Calculated properties

1. SnZrGeSi₃N₈ (space group R3m, no. 160), +2.4% uniaxial strain along [0001], other dimensions held: r²SCAN hole mass (harmonic mean over directions) 0.370 m_e, energy relative to the unstrained cell 6.127 meV/atom, uniaxial stress, positive in tension 7.703 GPa
2. BiSbSe₃ (space group Pnma, no. 62), -1% uniaxial strain along [010]: PET-OMat-S+D3(BJ) (machine-learned potential) volume 26.7 Å³/atom
3. Tb6Ni2Sn (space group Immm): GGA-PBE volume 25.7 Å³/atom
4. calcium bismuth niobium oxide (Ca₂BiNbO₆) (space group P4/mmm, no. 123): revPBE (remark: doubtful) density of states within about 0.2 eV of the Fermi level 0.121 states/eV per atom
5. SrAgOF (space group P4/nmm), at 8 GPa: GGA-PBE volume 14.6 Å³/atom
6. niobium titanium tungsten nitride (NbTi₂W₃N₆) (space group P3m1, no. 156): PET-OMAD-S (machine-learned potential) elastic constant C44 226.1 GPa, Poisson's ratio (Hill average) 0.249, longitudinal speed of sound in a polycrystal 7.149 km/s, transverse speed of sound in a polycrystal 4.132 km/s, elastic Debye temperature 635.6 K
7. gamma-CuI, -2.25% biaxial strain in the (111) plane, other dimensions held: GGA-PBEsol (remark: without LO-TO splitting) highest zone-center phonon 164 cm-1 [experiment: unstrained CuI (F-43m): highest zone-centre phonon = 126 cm⁻¹ (300 K, inelastic neutron scattering)]
8. CdMgAsCl (space group P3m1, no. 156): HSE06 calculated band gap 0.35 eV
9. GeZr2O6 (space group C222): GGA-PBE volume 22.7 Å³/atom
10. CdZn3Se2Te2 (space group Pm), -1.2% biaxial strain in the (001) plane: GGA-PBEsol electron effective mass 0.07 m_e
11. CdMgSTe (space group P3m1, no. 156), +3% biaxial strain in the (0001) plane: GW (G0W0@PBE) calculated smallest direct gap 1.590 eV
12. Cu2CoAl (space group P3m1): GGA-PBEsol (remark: doubtful) magnetic moment 0.25 μB/atom
13. SnZn₂GeO₆ (space group R3, no. 146), -0.75% biaxial strain in the (10-10) plane: GGA-PBE electron effective mass 0.20 m_e
14. gallium aluminum nitride (GaAlN₂) (space group R3̄m, no. 166), +2% biaxial strain in the (0001) plane, other dimensions held: PW91 calculated smallest direct gap 2.421 eV
15. indium gallium aluminum nitride (In₂GaAlN₄) (space group Pm, no. 6): GGA-PBE calculated smallest direct gap 0.801 eV
16. intermetallic LiZn (space group P4₂/mmc, no. 131): GGA-PBEsol density of states within about 0.4 eV of the Fermi level 0.306 states/eV per atom, energy relative to the Fd-3m order 40.71 meV/atom